{"compound": "gallium(III) antimonide", "space_group": "P4/mmm, no. 123", "system": "in the AlSb lattice", "method": "DFT-LDA", "density of states within about 0.2 eV of the Fermi level [states/eV per atom]": 0.518, "mean Fermi velocity [10⁵ m/s]": 12.88}
{"compound": "VPt₂Se₆", "space_group": "P-3m1, no. 164", "method": "DFT (PBEsol)", "density of states within about 0.2 eV of the Fermi level [states/eV per atom]": 0.404, "spin polarisation near the Fermi level [%]": 67.53, "largest spin moment on one atom [μB]": 1.427}
{"compound": "MnCoGe", "space_group": "P63/mmc", "method": "DFT (PBEsol)", "density of states within about 0.2 eV of the Fermi level [states/eV per atom]": 0.800, "spin polarisation near the Fermi level [%]": -12.42, "largest spin moment on one atom [μB]": 2.392, "lab value": "ordered moment 2.4 μB (hexagonal Ni2In-type, for Mn, NMR)"}
{"compound": "MoMn", "space_group": "Pm-3m, no. 221", "method": "DFT (PBEsol)", "density of states within about 0.2 eV of the Fermi level [states/eV per atom]": 1.464, "mean Fermi velocity [10⁵ m/s]": 3.371, "energy relative to the Cmmm structure [meV/atom]": 12.31}